According to DFT-r2SCAN, B2 FeRh [Pm-3m] has a modulus of rigidity of 87 GPa and an elastic modulus (E) of 230 GPa. As measured, it has a Young's modulus of 170 GPa (measured Young's modulus). At the r2SCAN+rVV10 level, the dysprosium mercury selenide Dy4HgSe2 [Cmcm] shows a modulus of rigidity of 32 GPa and an elastic modulus (E) of 85 GPa. At the r2SCAN+rVV10 level, Ti2Se [Pnnm] shows a modulus of rigidity of 80 GPa and an elastic modulus (E) of 202 GPa. According to r2SCAN+rVV10, the scandium boride Sc3B4 [R-3m] has a modulus of rigidity of 98 GPa and an elastic modulus (E) of 239 GPa. According to DFT-r2SCAN, ε-Ag2V4O11 [C2/m] has a modulus of rigidity of 34 GPa and an elastic modulus (E) of 91 GPa. According to DFT-r2SCAN, the calcium tantalum oxide Ca5Ta4O15 [P-3c1] has a modulus of rigidity of 85 GPa and an elastic modulus (E) of 215 GPa. According to r2SCAN+rVV10, Li4Rh8SbTe3 [Pm-3m] has a modulus of rigidity of 56 GPa and an elastic modulus (E) of 150 GPa. At the DFT-PBEsol level, Zr4TiSiSb2 [I4/mcm] shows a modulus of rigidity of 68 GPa and an elastic modulus (E) of 174 GPa. According to r2SCAN+rVV10, CuGaGeTe4 [I-4] has a modulus of rigidity of 24 GPa and an elastic modulus (E) of 60 GPa. At the DFT-r2SCAN level, TmMg7 intermetallic [Cmcm] shows a modulus of rigidity of 19 GPa and an elastic modulus (E) of 49 GPa. According to r2SCAN+rVV10, the strontium lead sulfide SrPb3S4 [P4/mmm] has a modulus of rigidity of 32 GPa and an elastic modulus (E) of 81 GPa. According to DFT-r2SCAN, antiperovskite Ni3CdC has a modulus of rigidity of 63 GPa and an elastic modulus (E) of 172 GPa.